Simulation summary

The (010) surface of Nb3WSi8 in Immm (12.2 Å film) was studied in GGA-PBE, where its work function φ equals 4.3 eV. Within GGA-PBE, a two-dimensional crystal of AuInSe₂ (remark: doubtful) is found to have an electron affinity χ of 4.5 eV. Ga₃NPAs in P3m1, #156 was studied in GGA-PBE, where its lowest zone-center optical phonon frequency (negative if imaginary) equals 60.97 1/cm. Within B3LYP, a neutral Ga vacancy (site 1 of 3) in In2Ga3AlN6 in P3m1 (36-atom cell) (remark: doubtful: the moment doesn't fit the electron count, so bands are partly filled on this k-mesh) is found to have a calculated energy gap between occupied and unoccupied states of 0.000 eV, a net spin magnetisation per cell of 2 Bohr magnetons and a maximum site-projected spin moment of 0.554 Bohr magnetons. GaAl₄As₃Sb₂ in R3m, #160 was studied in r²SCAN, where its electron effective mass equals 0.10 m0. the SC16 GaAs (110) surface (slab thickness = 9.7 Å) was studied in HSE, where its calculated Eg equals 0.9 eV. Experiment gives GaAs (phase not stated) a band gap of 1.5 eV (single crystal, (110) face, n-type, tunneling gap at clean surface region, scanning tunneling spectroscopy). Within PET-MAD-S 1.6 (machine-learned potential), a two-dimensional crystal of TiPtSe₂Te₂ in Pm, #6 (1-layer) (remark: doubtful: it includes the strain energy of another functional's geometry) is found to have a heat of formation of -0.7 eV atom⁻¹. Within GGA-PBEsol, a film with its surfaces parallel to the (112̄0) planes of ZnSiAsSb (ca. 8 Å thick, in the ordered crystal's own setting, outermost As sites occupied by P) is found to have a calculated lowest direct band-gap energy E_dir of 0.628 eV. Y₄PN₃ in Pm3̄m, #221 was studied in PET-OMat-S (machine-learned potential) (remark: doubtful: the cell and its end members may not have kept one structure), where its mixing energy relative to YN and YP in the Fm3̄m structure equals 281.7 meV/atom. Within PBE+D3(BJ), Al₂Ga₂Te₂SeS in P3m1, #156 is found to have an atomic volume of 27 A^3/atom. The (100) surface of YCu2Ge2 in I4/mmm (8.0 Å film) was studied in DFT-LDA, where its mean density of states in a window of roughly ±0.2 eV centred on EF equals 0.510 states/eV per atom. Within MACE-MPA-0+D3(BJ) (machine-learned potential), ZnHgSSe in R3m, #160 is found to have an atomic volume of 24 A^3/atom. The (010) surface of monoclinic ZrO2 in P21/c (5.2 Å film) was studied in PBE0@PBE, where its ionization energy equals 5.4 eV. the CuPt-ordered In₀.₅Ga₀.₅As (112̄0) surface in R3m, #160 (slab thickness = 12.5 Å) was studied in PBEsol+D3, where its ionization energy equals 4.8 eV. the rutile ZnF₂ (001) surface in P4₂/mnm, #136 (slab thickness = 6.3 Å) was studied in r²SCAN, where its electron affinity χ equals 3.8 eV. Within optB88-vdW, a two-dimensional crystal of MoSTe in P3̄m1, #164 (N = 3 layers) (remark: doubtful) is found to have an electron affinity χ of 3.7 eV. A neutral Li interstitial in B4NP3 in Pmm2 (32-atom cell, from the pure elements) was studied in GGA-PBEsol (remark: doubtful: it includes the strain energy of another functional's geometry), where its formation enthalpy equals 2.0 eV. Within PBE+D3(BJ), a two-dimensional crystal of α-TiCl₃ (N = 2 layers) is found to have a nearest-neighbor distance averaged over all atoms of 2.412 Å, a thickness excluding van der Waals radii of 8.721 Å and an average layer spacing d_avg of 5.899 Å. the Sc₃InAlN₅ (110) surface in I4mm, #107 (slab thickness = 8.9 Å) was studied in GGA-PBEsol, where its electron affinity χ equals 3.0 eV. FeB-type HfSi in Pnma was studied in GGA-PBE, where its a-axis length equals 6.897 Å, its unit cell dimension b equals 3.792 Å, its c equals 5.245 Å, its calculated density equals 10.00 g cm⁻³, its nearest-neighbor distance averaged over all atoms equals 2.590 Å and its closest atom–atom distance equals 2.470 Å. When HfSi (Pnma) is measured, a = 6.889, b = 3.772, c = 5.223 Å (diffraction, on the paper's own axes) and the density is 10.28 g/cm³ (X-ray). Bi₃SbS₂Te₄ in Cm, #8 was studied in r2SCAN+D4, where its electron effective mass equals 0.14 m0. double perovskite Ba₂ScNbO₆ in Fm3̄m, #225 was studied in HSE, where its calculated maximum gap around the Fermi energy equals 4.232 eV and its calculated energy gap between occupied and unoccupied states equals 4.232 eV. the ordered W₀.₅Mo₀.₅ (001) surface in Imma, #74 (slab thickness = 9.0 Å) was studied in GGA-PBE, where its surface energy σ equals 3.1 J/m^2. Within DFT-LDA, the (010) surface of ScVSi2 in Pmc21 (5.0 Å film) is found to have a mean density of states in a window of roughly ±0.2 eV centred on EF of 1.321 states/eV per atom. TiSi in Cmmm, #65 was studied in GGA-PBE, where its a-axis length equals 3.641 Å, its unit cell dimension b equals 4.220 Å and its c equals 3.802 Å. the WGeSi (010) surface in Fmm2, #42 (slab thickness = 20.9 Å) was studied in r²SCAN, where its work function φ equals 4.4 eV. Within GGA-PBE, tellurium substituting for phosphorus (Te_P) in wurtzite BP (1 in every 18 substituted) is found to have an a-axis length of 3.235 Å, a c of 5.325 Å, a mean dopant–neighbour distance over the 4 closest atoms of 2.200 Å and a relative change in volume per atom of 2.547 %. AlCu in P6̄m2, #187 was studied in DFT-LDA (remark: doubtful: it includes the strain energy of another functional's geometry), where its heat of formation equals -0.1 eV atom⁻¹. Measurements on AlCu (C2/m) find a formation enthalpy of -9.8 kcal/mol (298 K). Within GGA-PBE, the zincblende AlAs (110) surface (slab thickness = 6.0 Å) is found to have an electron affinity χ of 5.0 eV. Measurements on AlAs (F-43m) find an electron affinity of 3.5 eV (approximate value). TaGeC2 in P63mc was studied in PET-OMAD-S (machine-learned potential), where its atomic volume equals 13 A^3/atom. Cd₃Hg₃S₃Te₂Se in P31m, #157 was studied in Stillinger-Weber (force field), where its Hill-averaged shear modulus GH equals 22.86 GPa, its Young's modulus E in the Hill approximation equals 60.11 GPa, its highest Γ-point phonon frequency of the simulation cell equals 334.1 1/cm, its mixing energy relative to CdHgSTe and CdHgSSe in the P3m1 structure equals -1.104 meV/atom, its VRH Poisson's ratio equals 0.315 and its vL (polycrystal) equals 3.544 km s⁻¹. The neutral oxygen vacancy (V_O) (site 2 of 6) in ordered Mg₀.₅Zn₀.₅O in P3m1, #156 (36-atom host supercell, chemical potentials taken from the elemental phases) was studied in BLYP (remark: doubtful: it includes the strain energy of another functional's geometry), where its formation enthalpy equals 6.6 eV.